Computed values

We ran hybrid DFT (HSE06) on CsYRuH6 in F-43m and found that its atomic volume is 13 Å3/atom.

When Zn2Ge2P3Sb in C2 (-3.6% uniaxial strain along [010]) is calculated with DFT (r2SCAN), the strain-induced change in total energy is 7.523 meV atom⁻¹ and the longitudinal stress in uniaxial tension (+) or compression (−) is -2.969 GPa.

When HfGe2 in P6222 (on the lattice of TaGe2) is calculated with SevenNet-0 (machine-learned potential), the frequency of the lowest Γ-point optical mode (negative values denote imaginary frequencies) is 75.13 1/cm.

When La2Ni4AsPN2 in Amm2 is calculated with hybrid DFT (HSE06), the electronic DOS in a window of about ±0.4 eV centered on the Fermi energy is 0.393 states/eV per atom and the alloy formation enthalpy from the Cmcm parent compounds LaNi2AsN and LaNi2PN is -0.590 meV atom⁻¹.

We ran GAM on AgIn2NiBiSb in C2 and found that its atomic volume is 23 Å3/atom.

We ran hybrid DFT (HSE06) on CuIn2AsSe2 in I-4m2 ((001) in-plane biaxial strain of -1.5%) and found that its atomic volume is 26 Å3/atom.

We ran hybrid DFT (HSE06) on WMo2VC4 in Pmm2 and found that its calculated energy gap is 0.0 eV.

We ran LDA+SOC on AuMnS2 in R-3m and found that its net magnetization is 0.5 μB/atom.

When Hf3C2N in P-3m1 is calculated with DFT (PBEsol), the single-crystal elastic constant C33 is 503.9 GPa, the single-crystal elastic constant C44 is 209.0 GPa, the Voigt-Reuss-Hill Poisson ratio ν_VRH is 0.192, the longitudinal sound speed in the polycrystalline material is 6.305 km s⁻¹, the polycrystalline shear wave velocity is 3.895 km s⁻¹ and the Debye temperature (elastic) is 558.8 K.

We ran DFT (PBEsol) on HfRuRh2B in P4/mmm and found that its calculated energy gap is 0.0 eV.

When AlB2PAs2 in Imm2 (under uniaxial strain of +2.4% in the [010] direction) is calculated with DFT-LDA, the calculated lowest direct bandgap is 1.038 eV.

We ran DFT (PBEsol) on SrLaCdIn in F-43m (remark: without LO-TO splitting) and found that its ω_max(Γ) is 121 1/cm.

We ran DFT-LDA on Hf2CrN in R-3m and found that its electronic DOS in a window of about ±0.2 eV centered on the Fermi energy is 0.965 states/eV per atom, its average Fermi velocity is 2.578 10⁵ m/s, its spin polarisation of the electronic states near the Fermi level is -17.44 % and its max. atomic spin moment ms is 2.187 Bohr magnetons.

When Ba2GeO4 in I4/mmm is calculated with DFT (PBEsol) (remark: without LO-TO splitting), the ω_max(Γ) is 520 1/cm.

We ran hybrid DFT (HSE06) on AgCu2AsTe4 in I-42m (remark: doubtful) and found that its calculated energy gap is 0.3 eV.

When Ga3AlN4 in R3m (under uniaxial strain of -1.6% in the [11-20] direction) is calculated with DFT (r2SCAN), the calculated lowest direct bandgap is 2.579 eV. Measurements on Ga3AlN4 (alloy, P63mc) find a band gap of 3.95 eV (film, 106 nm, 300 K, spectroscopic ellipsometry).